Relaxed structures from a DFT study of interstitial Ag in HfZrO4 (Cmmm)

They can include metastable forms and reference structures, such as a clean host or a free molecule. Learned potentials proposed many of the starting structures, and made any amorphous part.

A periodic cell (AgHf12O48Zr12, charge -1), relaxed in HSE06 with forces of up to 0.16 eV/Å left:
73
Lattice="6.855 -6.8707 0 -6.855 -6.8707 0 0 0 -9.7154" pbc="T T T"
O -1.322 -10.295 -9.714
O -2.086 -6.87 -9.7
O 4.755 -6.864 -9.648
O 0.342 -8.146 -8.296
O 0.269 -12.49 -8.177
O 3.356 -8.999 -8.163
O -3.453 -8.947 -8.167
O 3.207 -4.792 -8.153
Zr 0.096 -10.186 -8.14
Zr 3.204 -6.923 -8.148
Zr -3.485 -6.813 -8.135
O -0.014 -5.59 -8.083
O -3.454 -4.752 -8.124
Zr 0.03 -3.531 -8.127
O 0.028 -1.387 -8.124
Ag -1.654 -11.812 -7.034
O 1.379 -10.333 -6.497
Hf 3.444 -10.258 -6.5
Hf -3.491 -10.045 -6.456
O -1.053 -9.144 -6.52
Hf -0.123 -7.209 -6.476
O 4.718 -7.054 -6.519
O -4.737 -6.995 -6.473
O 2.038 -6.939 -6.466
O -2.148 -6.768 -6.513
O -1.332 -3.437 -6.516
O 1.338 -3.396 -6.482
Hf 0.06 -0.131 -6.468
Zr -0.081 -10.311 -4.995
O 3.411 -8.97 -4.862
Zr 3.359 -6.85 -4.884
Zr -3.417 -6.798 -4.853
O -0.037 -5.611 -4.925
O -3.429 -4.741 -4.893
O 3.33 -4.732 -4.901
Zr -0.029 -3.545 -4.88
O 0.016 -1.39 -4.854
O 0.162 -12.48 -4.846
O -3.426 -8.928 -4.795
O 0.238 -8.223 -4.684
O -1.359 -10.351 -3.324
O 1.315 -10.355 -3.268
Hf 3.372 -10.299 -3.267
Hf -6.823 -6.87 -3.268
O -2.064 -6.864 -3.281
O 4.787 -6.854 -3.322
Hf 0.053 -6.844 -3.251
O -1.355 -3.465 -3.28
O 1.314 -3.473 -3.258
Hf 3.409 -3.479 -3.252
O -4.727 -6.88 -3.224
O 2.147 -6.807 -3.201
Zr -0.02 -10.307 -1.692
O 3.479 -8.976 -1.652
O -3.395 -4.784 -1.659
Zr -0.032 -3.409 -1.652
O -0.061 -12.434 -1.634
O -3.412 -8.999 -1.646
O -0.047 -8.194 -1.643
Zr -3.373 -6.907 -1.647
Zr 3.553 -6.867 -1.644
O -0.005 -5.502 -1.648
O 3.495 -4.768 -1.633
O -0.023 -1.346 -1.647
O 1.357 -10.337 -0.124
O -4.735 -6.912 -0.083
Hf 0.002 -6.799 -0.05
O 2.11 -6.824 -0.15
Hf -3.432 -3.463 -0.054
O 1.329 -3.446 -0.055
O -1.335 -3.466 -0.005
Hf 3.441 -3.454 -0.015
Hf 0.008 -0.024 -0.002

A periodic cell (AgHf12O48Zr12, charge -2, net moment 1 μB), relaxed in HSE06 with forces of up to 0.19 eV/Å left:
73
Lattice="6.855 -6.8707 0 -6.855 -6.8707 0 0 0 -9.7154" pbc="T T T"
O -1.4 -10.304 -9.695
Hf -6.787 -6.847 -9.697
O -2.103 -6.813 -9.676
O 1.284 -10.573 -9.604
O 4.814 -6.865 -9.613
O -1.357 -3.681 -9.528
O 3.371 -8.956 -8.153
O 0.016 -8.197 -8.181
O -0.036 -12.444 -8.054
Zr -0.019 -10.316 -8.12
O -3.478 -8.949 -8.12
Zr 3.362 -6.857 -8.11
Zr -3.456 -6.819 -8.097
O -3.463 -4.757 -8.064
O 3.387 -4.735 -8.09
Zr 0.037 -3.453 -8.099
O 0.016 -1.343 -8.133
O 0.026 -5.565 -8.022
Hf -3.413 -10.264 -6.488
O -1.369 -10.29 -6.488
Hf 3.422 -10.271 -6.497
O 1.312 -10.244 -6.488
Hf -0.022 -6.973 -6.492
O -4.798 -6.881 -6.489
O -2.108 -6.918 -6.488
O 2.065 -6.915 -6.485
O 4.72 -6.886 -6.489
Hf 6.792 -6.914 -6.487
O -1.34 -3.366 -6.488
O 1.357 -3.439 -6.488
O 0.021 -5.562 -4.963
O -0.044 -12.443 -4.925
Zr -0.015 -10.313 -4.855
O -3.478 -8.949 -4.855
Zr 3.366 -6.862 -4.86
Zr -3.467 -6.829 -4.881
O -3.459 -4.762 -4.929
O 3.391 -4.739 -4.886
Zr 0.051 -3.444 -4.874
O 3.382 -8.962 -4.829
O 0.015 -8.19 -4.791
O 0.012 -1.341 -4.838
O 1.286 -10.601 -3.381
O -1.343 -3.696 -3.443
O -1.398 -10.304 -3.278
O 4.808 -6.857 -3.349
Hf -6.79 -6.834 -3.276
O -2.106 -6.808 -3.303
Hf -0.016 -6.719 -3.259
O 2.079 -6.681 -3.271
Hf 3.337 -3.423 -3.252
O -4.743 -6.842 -3.234
Hf -3.411 -3.443 -3.216
O 1.262 -3.401 -3.205
Ag 1.914 -8.626 -1.716
O -0.117 -12.442 -1.625
Zr -0.086 -10.358 -1.627
O -3.435 -8.956 -1.632
O -0.249 -8.107 -1.625
Zr -3.346 -6.872 -1.631
Zr 3.755 -6.775 -1.618
O -0.097 -5.465 -1.625
O -3.432 -4.814 -1.628
O 3.451 -4.723 -1.63
Zr -0.365 -3.315 -1.624
O -2.305 -2.382 -1.63
O 0.074 -1.272 -1.632
Hf 3.42 -10.279 -0.07
O 1.257 -3.398 -0.056
O -4.738 -6.847 -0.028
Hf 0 -6.74 -0.006
O 2.094 -6.691 0
Hf 3.331 -3.416 -0.009

A periodic cell (AgHf12O48Zr12, charge -3), relaxed in HSE06:
73
Lattice="6.855 -6.8707 0 -6.855 -6.8707 0 0 0 -9.7154" pbc="T T T"
Hf 3.415 -10.236 -9.705
Hf 0.02 -7.005 -9.708
O -4.741 -6.892 -9.706
O -2.076 -6.887 -9.668
O -1.38 -3.409 -9.677
Hf 3.368 -3.434 -9.674
Hf 0.044 -0.062 -9.679
O -1.359 -10.371 -9.63
O 4.767 -6.875 -9.649
O 0.008 -5.491 -8.344
O -3.66 -4.737 -8.251
O -3.523 -8.971 -8.177
O 0.12 -8.277 -8.156
O 0.042 -12.452 -8.082
Zr 0.116 -10.35 -8.095
Zr 3.397 -6.908 -8.06
O 0.015 -1.318 -8.08
O 3.351 -8.981 -8.05
Zr -3.344 -6.803 -8.014
O 3.352 -4.763 -8.047
Zr -0.009 -3.472 -7.976
O 1.372 -10.394 -6.457
Hf -3.466 -10.248 -6.455
O -4.742 -6.877 -6.452
O 2.031 -6.716 -6.455
Hf 0.009 -6.21 -6.466
O -2.265 -5.6 -6.454
Hf -3.334 -3.689 -6.457
O -1.421 -3.051 -6.45
O 1.419 -3.116 -6.454
Hf 0.004 -0.049 -6.452
O -1.296 -10.474 -6.447
Ag -1.531 -8.271 -6.354
O 4.744 -6.867 -6.449
O 3.35 -8.979 -4.852
Zr -3.373 -6.786 -4.866
O 3.352 -4.763 -4.858
Zr -0.002 -3.475 -4.931
O 0.052 -12.463 -4.816
Zr 0.141 -10.374 -4.801
Zr 3.387 -6.906 -4.841
O 0.016 -1.321 -4.821
O -3.541 -8.972 -4.722
O 0.153 -8.307 -4.716
O -3.674 -4.726 -4.659
O 0.018 -5.5 -4.583
O -1.355 -10.377 -3.275
O 4.765 -6.875 -3.253
Hf 3.422 -10.231 -3.197
Hf 0.013 -6.995 -3.198
O -4.747 -6.894 -3.181
O -2.081 -6.874 -3.228
O 2.114 -6.876 -3.178
O 1.31 -3.452 -3.171
O -1.377 -3.416 -3.231
Hf 3.371 -3.437 -3.23
Hf 0.037 -0.073 -3.216
O 1.302 -10.34 -3.104
O -0.05 -12.468 -1.592
Zr -0.136 -10.396 -1.594
O -3.376 -8.981 -1.595
O 3.402 -8.916 -1.595
O -0.066 -8.29 -1.597
Zr -3.419 -6.856 -1.585
Zr 3.488 -6.827 -1.593
O -0.009 -5.605 -1.594
O 3.448 -4.777 -1.592
O -3.394 -4.749 -1.594
Zr -0.047 -3.529 -1.593
O -0.028 -1.369 -1.59
O 1.295 -10.325 -0.069
O 2.116 -6.883 -0.005
O 1.31 -3.445 -0.018

A periodic cell (AgHf12O48Zr12, charge -4, net moment 1 μB), relaxed in HSE06:
73
Lattice="6.855 -6.8707 0 -6.855 -6.8707 0 0 0 -9.7154" pbc="T T T"
Hf 3.412 -10.249 -9.699
Hf -0.007 -6.998 -9.709
O -2.064 -6.905 -9.712
O -1.382 -3.413 -9.677
Hf 3.364 -3.437 -9.674
Hf 0.055 -0.062 -9.68
O -1.363 -10.365 -9.633
O 4.756 -6.881 -9.645
O 0.04 -5.476 -8.349
O -3.521 -8.972 -8.177
O 0.163 -8.31 -8.205
O -3.633 -4.738 -8.237
O 0.005 -12.452 -8.094
Zr 0.122 -10.363 -8.1
O 3.34 -8.982 -8.054
Zr 3.377 -6.902 -8.063
O 0.005 -1.316 -8.08
O 3.35 -4.756 -8.045
Zr -0.02 -3.457 -7.975
Zr -3.304 -6.826 -7.943
O 1.371 -10.405 -6.456
Hf -3.452 -10.212 -6.452
O -4.819 -6.787 -6.451
O 2.019 -6.716 -6.454
Hf -0.015 -6.169 -6.466
Hf -3.327 -3.69 -6.452
O 1.417 -3.118 -6.453
O -1.426 -3.01 -6.451
Hf -0.007 -0.041 -6.451
O -1.294 -10.493 -6.447
Ag -1.438 -8.301 -6.375
O 4.718 -6.862 -6.449
O -2.188 -5.557 -6.44
Zr -3.331 -6.81 -4.94
O 3.35 -4.757 -4.858
Zr -0.014 -3.461 -4.931
O 0.011 -12.462 -4.804
Zr 0.146 -10.386 -4.797
O 3.339 -8.981 -4.845
Zr 3.369 -6.901 -4.839
O 0.005 -1.321 -4.822
O -3.535 -8.973 -4.719
O 0.188 -8.339 -4.666
O -3.661 -4.728 -4.667
O 0.057 -5.486 -4.579
O -1.359 -10.374 -3.271
O 4.755 -6.88 -3.257
Hf 3.416 -10.247 -3.199
Hf -0.012 -6.989 -3.198
O -4.768 -6.903 -3.175
O -2.07 -6.89 -3.194
O 2.113 -6.868 -3.17
O -1.381 -3.422 -3.231
O 1.308 -3.435 -3.168
Hf 3.366 -3.44 -3.229
Hf 0.05 -0.073 -3.217
O 1.303 -10.38 -3.098
O -0.074 -12.468 -1.592
Zr -0.141 -10.395 -1.594
O -3.382 -8.993 -1.595
O 3.396 -8.926 -1.594
O -0.028 -8.296 -1.598
Zr -3.436 -6.857 -1.586
Zr 3.487 -6.838 -1.593
O 0.001 -5.594 -1.595
O 3.449 -4.778 -1.591
O -3.391 -4.748 -1.592
Zr -0.047 -3.524 -1.593
O -0.053 -1.373 -1.591
O 1.298 -10.368 -0.073
O -4.764 -6.9 -0.004
O 2.114 -6.872 -0.013
O 1.309 -3.429 -0.02

A periodic cell (AgHf12O48Zr12, charge -5), relaxed in HSE06 with forces of up to 0.11 eV/Å left:
73
Lattice="6.855 -6.8707 0 -6.855 -6.8707 0 0 0 -9.7154" pbc="T T T"
Hf 3.41 -10.258 -9.693
Hf -0.03 -6.994 -9.706
Hf 3.361 -3.455 -9.672
O -1.383 -3.415 -9.675
Hf 0.053 -0.061 -9.684
O -1.364 -10.367 -9.634
O 4.749 -6.886 -9.647
O 0.057 -5.466 -8.351
O 0.206 -8.343 -8.254
O -3.534 -8.963 -8.214
O -3.621 -4.737 -8.231
O -0.018 -12.454 -8.103
Zr 0.123 -10.374 -8.099
O 3.338 -8.98 -8.061
Zr 3.376 -6.889 -8.062
O -0.006 -1.314 -8.08
O 3.348 -4.748 -8.035
Zr -0.022 -3.449 -7.968
Zr -3.286 -6.847 -7.904
O 1.372 -10.415 -6.455
O -4.853 -6.717 -6.455
O 2.024 -6.731 -6.452
Hf 0.007 -6.13 -6.462
Hf -3.325 -3.701 -6.45
O 1.416 -3.077 -6.45
O -1.433 -2.995 -6.451
Hf -0.001 -0.033 -6.451
O -1.288 -10.5 -6.448
Hf -3.443 -10.126 -6.449
Ag -1.378 -8.295 -6.411
O 4.712 -6.858 -6.449
O -2.163 -5.551 -6.439
Zr -3.302 -6.84 -4.984
O 3.349 -4.749 -4.865
Zr -0.019 -3.453 -4.937
O -0.012 -12.461 -4.796
Zr 0.138 -10.387 -4.799
O 3.339 -8.98 -4.838
Zr 3.369 -6.888 -4.839
O -0.006 -1.318 -4.821
O -3.541 -8.964 -4.679
O -3.647 -4.733 -4.67
O 0.22 -8.363 -4.624
O 0.076 -5.474 -4.57
O -1.361 -10.375 -3.266
O 4.749 -6.882 -3.253
Hf 3.412 -10.259 -3.205
Hf -0.034 -6.986 -3.201
O -4.788 -6.906 -3.162
O -2.063 -6.912 -3.158
O 2.112 -6.86 -3.171
Hf 3.362 -3.458 -3.228
O -1.383 -3.424 -3.231
O 1.303 -3.433 -3.164
Hf 0.051 -0.069 -3.215
O 1.303 -10.41 -3.097
O -0.094 -12.467 -1.592
Zr -0.137 -10.391 -1.594
O -3.394 -9.009 -1.593
O 3.387 -8.935 -1.593
O -0.001 -8.301 -1.596
Zr -3.449 -6.866 -1.588
Zr 3.472 -6.849 -1.593
O 0.006 -5.589 -1.595
O -3.387 -4.752 -1.591
O 3.446 -4.79 -1.59
Zr -0.048 -3.525 -1.593
O -0.07 -1.378 -1.592
O 1.301 -10.403 -0.077
O -4.787 -6.904 -0.016
O -2.059 -6.925 -0.029
O 2.113 -6.86 -0.012
O 1.304 -3.429 -0.022

A periodic cell (AgHf12O48Zr12, charge +3, net moment 2 μB), relaxed in HSE06:
73
Lattice="6.855 -6.8707 0 -6.855 -6.8707 0 0 0 -9.7154" pbc="T T T"
Hf -6.79 -6.903 -9.677
O -2.111 -6.791 -9.683
Hf -0.089 -6.742 -9.678
Hf -3.332 -3.539 -9.678
O -1.309 -3.49 -9.683
Hf 3.371 -3.379 -9.676
O -1.378 -10.318 -9.62
O 4.814 -6.835 -9.619
O 0.081 -12.364 -8.125
Zr 0.037 -10.254 -8.085
O -3.434 -8.979 -8.067
O 3.414 -8.99 -8.139
O 0.021 -8.162 -8.139
Zr -3.454 -6.886 -8.069
Zr 3.399 -6.898 -8.085
O 0.046 -5.516 -8.074
O -3.468 -4.765 -8.074
O 3.357 -4.788 -8.125
Zr 0.034 -3.395 -8.069
O 0.012 -1.302 -8.067
Hf -0.011 -13.657 -6.479
O -1.294 -10.299 -6.48
Hf 3.444 -10.267 -6.479
O 1.347 -10.238 -6.479
O -4.776 -6.857 -6.479
O -2.096 -6.868 -6.479
Hf -0.009 -6.885 -6.479
O 2.088 -6.914 -6.479
O 4.729 -6.853 -6.478
Hf 3.445 -3.494 -6.479
O -1.324 -3.413 -6.479
O 1.356 -3.424 -6.479
Zr 0.036 -10.254 -4.873
O -3.432 -8.979 -4.89
Zr -3.454 -6.887 -4.888
Zr 3.398 -6.897 -4.872
O 0.048 -5.516 -4.884
O -3.466 -4.765 -4.884
Zr 0.034 -3.395 -4.888
O 0.014 -1.302 -4.89
O 0.078 -12.364 -4.833
O 3.414 -8.99 -4.819
O 0.021 -8.162 -4.819
O 3.354 -4.788 -4.832
O -1.378 -10.317 -3.338
Hf -6.791 -6.902 -3.281
O -2.111 -6.791 -3.275
O 4.813 -6.834 -3.338
Hf -0.088 -6.742 -3.28
Hf -3.331 -3.539 -3.28
O -1.308 -3.49 -3.275
Hf 3.371 -3.379 -3.28
O -4.745 -6.883 -3.221
O 1.325 -3.398 -3.22
O 1.322 -10.189 -3.068
O 2.112 -6.965 -3.066
O -0.149 -12.453 -1.621
Zr -0.366 -10.469 -1.621
O -3.374 -8.963 -1.621
O 3.723 -8.971 -1.621
Ag 1.718 -8.576 -1.621
O -0.287 -8.181 -1.621
Zr -3.404 -6.882 -1.621
Zr 3.802 -6.682 -1.62
O 0.003 -5.511 -1.621
O -3.423 -4.771 -1.621
O 3.582 -4.699 -1.621
Zr -0.015 -3.399 -1.621
O -0.045 -1.318 -1.621
O 1.323 -10.186 -0.176
O 2.113 -6.963 -0.174
O -4.745 -6.883 -0.022
O 1.325 -3.398 -0.022

A periodic cell (AgHf12O48Zr12, charge -3, net moment 2 μB), relaxed in HSE06:
73
Lattice="6.855 -6.8707 0 -6.855 -6.8707 0 0 0 -9.7154" pbc="T T T"
Hf 3.397 -10.253 -9.7
Hf 0 -6.968 -9.707
Hf -6.796 -6.905 -9.684
O -2.059 -6.923 -9.703
O 4.767 -6.891 -9.651
O -1.374 -3.401 -9.674
Hf 3.379 -3.424 -9.678
O -1.357 -10.304 -9.626
O 0.037 -5.463 -8.3
O -3.629 -4.752 -8.245
O 0.009 -12.415 -8.109
Zr 0.117 -10.311 -8.09
O -3.578 -9.01 -8.135
O 0.167 -8.221 -8.119
Zr 3.389 -6.933 -8.068
O 3.377 -4.785 -8.08
O 0.018 -1.304 -8.061
O 3.376 -9.006 -8.042
Zr -0.028 -3.406 -8.043
Zr -3.316 -6.848 -7.941
Hf -0.012 -13.704 -6.453
O 1.377 -10.396 -6.46
O -4.831 -6.765 -6.451
O 2.04 -6.728 -6.458
Hf -0.022 -6.328 -6.48
Hf -3.32 -3.731 -6.457
Hf 3.376 -3.468 -6.459
O 1.362 -3.349 -6.457
O -1.295 -10.522 -6.447
O 4.727 -6.864 -6.449
O -2.198 -5.608 -6.441
O -1.377 -3.112 -6.448
Ag -1.566 -8.369 -6.307
O 3.372 -9.001 -4.858
Zr -3.363 -6.813 -4.929
Zr -0.015 -3.411 -4.864
O 0.019 -12.429 -4.788
Zr 0.157 -10.345 -4.803
O -3.598 -9.01 -4.763
Zr 3.374 -6.929 -4.838
O 3.375 -4.785 -4.831
O 0.021 -1.31 -4.84
O 0.208 -8.26 -4.746
O -3.662 -4.733 -4.662
O 0.052 -5.476 -4.643
O -1.35 -10.314 -3.282
O 4.764 -6.891 -3.254
Hf 3.408 -10.241 -3.199
Hf -0.006 -6.953 -3.208
O -4.768 -6.907 -3.167
O -2.068 -6.901 -3.207
O 2.114 -6.873 -3.172
O -1.37 -3.41 -3.237
O 1.301 -3.429 -3.171
Hf 3.385 -3.429 -3.232
Hf 0.049 -0.049 -3.211
O 1.303 -10.33 -3.106
O -0.065 -12.438 -1.593
Zr -0.14 -10.356 -1.594
O -3.387 -8.992 -1.598
O 3.41 -8.929 -1.593
O -0.022 -8.262 -1.602
Zr -3.425 -6.855 -1.583
Zr 3.49 -6.835 -1.594
O -0.004 -5.571 -1.596
O 3.451 -4.771 -1.593
O -3.389 -4.745 -1.594
Zr -0.042 -3.497 -1.592
O -0.048 -1.358 -1.59
O 1.292 -10.313 -0.059
O -4.762 -6.906 -0.007
O 2.117 -6.882 -0.012
O 1.301 -3.418 -0.016

A periodic cell (AgHf12O48Zr12, charge -5, net moment 2 μB), relaxed in HSE06:
73
Lattice="6.855 -6.8707 0 -6.855 -6.8707 0 0 0 -9.7154" pbc="T T T"
Hf 0.083 -13.587 -9.653
O 1.362 -10.27 -9.661
Hf 0.059 -6.787 -9.705
O 2.191 -6.794 -9.659
Hf -3.346 -3.353 -9.701
O 1.388 -3.384 -9.705
O -0.907 -12.376 -8.35
O -3.118 -8.994 -8.282
O -0.049 -1.339 -8.273
Zr -0.208 -10.311 -8.157
O -3.269 -4.698 -8.206
O 3.563 -8.909 -8.09
O 0.021 -8.181 -8.148
Zr -3.435 -6.925 -8.063
Zr 3.84 -6.672 -8.138
O 0.032 -5.534 -8.103
O 3.437 -4.679 -8.104
Zr 0.029 -3.362 -7.972
Ag 1.474 -12.223 -7.034
Hf 3.473 -10.253 -6.497
O -1.358 -10.211 -6.452
O 1.324 -10.113 -6.465
Hf -3.505 -10.002 -6.488
O -4.603 -8.123 -6.545
O -1.997 -6.922 -6.527
Hf 0.093 -6.873 -6.511
O 2.227 -6.842 -6.536
O 1.455 -3.802 -6.474
O -1.401 -3.678 -6.457
O 4.904 -7.049 -6.39
Hf 0.132 -0.591 -6.374
Zr -3.557 -6.865 -5.029
Zr 0.053 -3.387 -4.95
Zr -0.053 -10.302 -4.852
O 3.51 -8.96 -4.856
Zr 3.467 -6.811 -4.901
O 0.045 -5.552 -4.895
O 3.54 -4.726 -4.905
O -0.075 -12.361 -4.784
O 0.042 -8.173 -4.843
O -3.394 -4.736 -4.843
O -3.244 -8.968 -4.688
O 0.054 -1.39 -4.512
O 1.385 -10.288 -3.304
O -2.052 -6.801 -3.259
Hf -0.026 -6.78 -3.278
O 2.11 -6.828 -3.317
Hf -3.352 -3.465 -3.266
Hf 3.473 -3.488 -3.256
Hf 0.028 -13.589 -3.181
O -1.266 -10.267 -3.178
O -4.759 -6.773 -3.192
O 4.769 -6.829 -3.217
O 1.411 -3.464 -3.235
O -1.301 -3.441 -3.202
O -3.413 -8.972 -1.664
O 3.343 -8.97 -1.68
Zr -3.358 -6.854 -1.665
O 0.068 -12.299 -1.569
Zr 0.159 -10.197 -1.628
O 0.139 -8.124 -1.645
Zr 3.366 -6.898 -1.641
O 0.091 -5.481 -1.627
O 3.482 -4.794 -1.62
O -3.412 -4.726 -1.608
Zr 0.061 -3.313 -1.619
O 0.048 -1.25 -1.577
O -1.299 -10.189 -0.177
O 4.793 -7.049 -0.198
Hf -3.421 -10.309 -0.057
O -4.707 -6.906 -0.084
O -2.014 -6.816 -0.057
O -1.291 -3.387 -0.053

A periodic cell (AgHf12O48Zr12, charge +3), relaxed in DD-RSH-CAM:
73
Lattice="6.855 -6.8707 0 -6.855 -6.8707 0 0 0 -9.7154" pbc="T T T"
O -2.13 -6.831 -9.701
O 4.771 -6.838 -9.679
Hf -0.12 -6.747 -9.676
O -1.344 -3.474 -9.701
Hf 3.358 -3.367 -9.676
Hf 0.035 -0.05 -9.672
O -1.389 -10.308 -9.628
Hf -3.396 -3.588 -9.649
O 0.015 -12.4 -8.104
Zr 0.049 -10.284 -8.089
O -3.445 -8.982 -8.069
O 3.389 -9.005 -8.136
O 0.006 -8.172 -8.144
Zr -3.469 -6.9 -8.066
Zr 3.443 -6.912 -8.08
O 0.022 -5.526 -8.087
O 3.347 -4.793 -8.139
Zr -0.014 -3.401 -8.074
O -0.007 -1.312 -8.068
O -3.442 -4.782 -8.046
Hf -0.012 -13.664 -6.471
O 1.321 -10.257 -6.454
Hf 3.419 -10.261 -6.461
O -4.774 -6.863 -6.471
O -2.105 -6.884 -6.484
Hf -0.011 -6.901 -6.497
O 2.086 -6.905 -6.503
O 4.722 -6.862 -6.51
Hf 3.42 -3.499 -6.486
O -1.342 -3.408 -6.473
O 1.327 -3.429 -6.486
O -1.315 -10.301 -6.447
Zr -0.036 -10.251 -4.877
O -3.44 -8.98 -4.89
Zr -3.433 -6.891 -4.884
Zr 3.359 -6.879 -4.868
O -0.005 -5.51 -4.911
O -3.47 -4.766 -4.871
O 3.392 -4.763 -4.853
Zr 0.021 -3.392 -4.892
O -0.002 -1.31 -4.889
O 0.06 -12.37 -4.819
O 3.402 -8.991 -4.814
O 0.019 -8.158 -4.822
O -1.363 -10.325 -3.279
Hf -3.483 -10.242 -3.285
O 4.796 -6.854 -3.329
O -2.103 -6.818 -3.256
Hf -0.052 -6.704 -3.308
Hf -3.327 -3.545 -3.282
O -1.317 -3.461 -3.256
Hf 0.049 -0.054 -3.282
O -4.75 -6.884 -3.236
O 2.126 -6.785 -3.198
O 1.315 -3.42 -3.231
O 1.348 -10.104 -2.972
Zr 3.721 -6.636 -1.673
O -0.135 -12.484 -1.629
Zr -0.314 -10.527 -1.569
O -3.418 -8.96 -1.624
O 3.582 -8.967 -1.617
Ag 1.704 -8.582 -1.621
O -0.175 -8.196 -1.625
Zr -3.437 -6.885 -1.631
O -0.022 -5.52 -1.618
O -3.425 -4.772 -1.624
O 3.545 -4.678 -1.613
Zr -0.011 -3.407 -1.611
O -0.03 -1.332 -1.618
O 2.06 -7.059 -0.27
O 1.282 -10.377 -0.044
O -4.763 -6.872 -0.011
O 1.302 -3.408 -0.006

A periodic cell (AgHf12O48Zr12, charge +2, net moment 1 μB), relaxed in DD-RSH-CAM with forces of up to 0.13 eV/Å left:
73
Lattice="6.855 -6.8707 0 -6.855 -6.8707 0 0 0 -9.7154" pbc="T T T"
O -2.123 -6.807 -9.688
Hf -0.074 -6.757 -9.681
O 4.785 -6.84 -9.654
Hf -3.384 -3.542 -9.677
O -1.328 -3.488 -9.687
Hf 3.367 -3.38 -9.681
Hf 0.04 -0.039 -9.679
O -1.381 -10.32 -9.647
O 0.029 -12.4 -8.107
Zr 0.035 -10.284 -8.098
O -3.45 -8.972 -8.08
O 3.393 -8.992 -8.141
O 0.012 -8.174 -8.141
Zr -3.464 -6.88 -8.074
Zr 3.383 -6.884 -8.1
O 0.002 -5.531 -8.068
O -3.444 -4.764 -8.062
O 3.37 -4.768 -8.114
Zr 0.011 -3.413 -8.075
O 0.003 -1.32 -8.08
Hf -0.037 -13.691 -6.478
O -1.31 -10.299 -6.471
O 1.329 -10.264 -6.475
Hf 3.426 -10.253 -6.476
O -4.781 -6.86 -6.478
O -2.112 -6.891 -6.479
Hf -0.018 -6.91 -6.481
O 2.078 -6.898 -6.483
O 4.718 -6.864 -6.487
Hf 3.445 -3.472 -6.48
O -1.335 -3.401 -6.479
O 1.334 -3.432 -6.479
Zr 0.024 -10.279 -4.858
O -3.45 -8.972 -4.877
Zr -3.458 -6.879 -4.883
Zr 3.372 -6.879 -4.859
O -0.003 -5.528 -4.895
O -3.45 -4.761 -4.889
O 3.379 -4.763 -4.851
Zr 0.016 -3.412 -4.883
O 0.003 -1.32 -4.878
O 0.038 -12.395 -4.844
O 3.396 -8.989 -4.817
O 0.015 -8.171 -4.817
O -1.378 -10.324 -3.303
O -2.119 -6.804 -3.27
O 4.789 -6.843 -3.311
Hf -0.063 -6.75 -3.281
Hf -3.373 -3.535 -3.277
O -1.325 -3.485 -3.27
Hf 3.368 -3.382 -3.278
Hf 0.041 -0.042 -3.277
O -4.756 -6.873 -3.225
O 2.113 -6.836 -3.159
O 1.31 -3.423 -3.225
O 1.303 -10.28 -3.124
O -0.155 -12.474 -1.623
Zr -0.3 -10.491 -1.613
O -3.416 -8.961 -1.622
O 3.667 -8.98 -1.62
Ag 1.704 -8.581 -1.621
O -0.259 -8.183 -1.622
Zr -3.407 -6.883 -1.623
Zr 3.708 -6.671 -1.629
O -0.024 -5.517 -1.62
O -3.423 -4.775 -1.622
O 3.562 -4.689 -1.619
Zr -0.04 -3.409 -1.619
O -0.032 -1.331 -1.62
O 1.295 -10.328 -0.083
O 2.104 -6.882 -0.118
O -4.758 -6.869 -0.017
O 1.309 -3.42 -0.017

A periodic cell (AgHf12O48Zr12, charge +1), relaxed in DD-RSH-CAM:
73
Lattice="6.855 -6.8707 0 -6.855 -6.8707 0 0 0 -9.7154" pbc="T T T"
Hf -3.448 -10.276 -9.689
O -1.345 -10.349 -9.658
O -2.104 -6.863 -9.691
O 4.784 -6.854 -9.658
O -1.311 -3.467 -9.692
Hf 0.033 -0.055 -9.687
O 0.041 -12.433 -8.099
Zr 0.063 -10.324 -8.094
O -3.425 -8.975 -8.093
O 3.409 -8.981 -8.111
O 0.03 -8.22 -8.111
Zr -3.424 -6.858 -8.089
Zr 3.377 -6.878 -8.093
O 0.013 -5.575 -8.084
O -3.428 -4.756 -8.084
O 3.399 -4.768 -8.099
Zr 0.009 -3.475 -8.088
O 0.01 -1.356 -8.092
Hf -3.393 -10.32 -6.487
O -1.3 -10.311 -6.489
O 1.347 -10.297 -6.462
Hf 3.447 -10.273 -6.48
O -4.77 -6.885 -6.482
O -2.102 -6.924 -6.478
Hf -0.008 -6.93 -6.48
O 2.093 -6.904 -6.463
O 4.74 -6.891 -6.49
Hf 6.832 -6.882 -6.489
O -1.313 -3.407 -6.478
O 1.356 -3.445 -6.482
O -0.02 -12.437 -4.881
Zr 0.008 -10.331 -4.861
O -3.429 -8.994 -4.851
Zr -3.469 -6.914 -4.886
Zr 3.431 -6.871 -4.861
O -0.033 -5.528 -4.921
O -3.382 -4.803 -4.92
O 3.461 -4.765 -4.881
Zr 0.054 -3.416 -4.885
O 0.014 -1.337 -4.851
O 3.422 -9.016 -4.793
O 0.018 -8.185 -4.792
O 1.33 -10.575 -3.252
O -1.34 -10.332 -3.263
Hf -6.829 -6.876 -3.257
O 4.78 -6.869 -3.264
O -2.137 -6.782 -3.265
Hf -0.111 -6.699 -3.276
O 2.11 -6.627 -3.253
Hf -3.305 -3.63 -3.273
O -1.279 -3.55 -3.265
Hf 3.413 -3.454 -3.258
O -4.757 -6.874 -3.229
O 1.342 -3.457 -3.23
Ag 1.717 -8.6 -2.458
O -0.099 -12.467 -1.595
Zr -0.172 -10.438 -1.583
O -3.412 -8.988 -1.629
O 3.674 -9.01 -1.614
O -0.236 -8.193 -1.611
Zr -3.414 -6.91 -1.603
Zr 3.611 -6.764 -1.584
O -0.016 -5.532 -1.592
O -3.4 -4.799 -1.591
O 3.539 -4.735 -1.596
Zr -0.002 -3.421 -1.603
O -0.003 -1.343 -1.629
O 1.315 -10.307 -0.066
O 2.125 -6.893 -0.067
O -4.751 -6.891 -0.009
Hf -0.008 -6.882 -0.002
Hf -3.408 -3.449 0
O 1.336 -3.441 -0.01
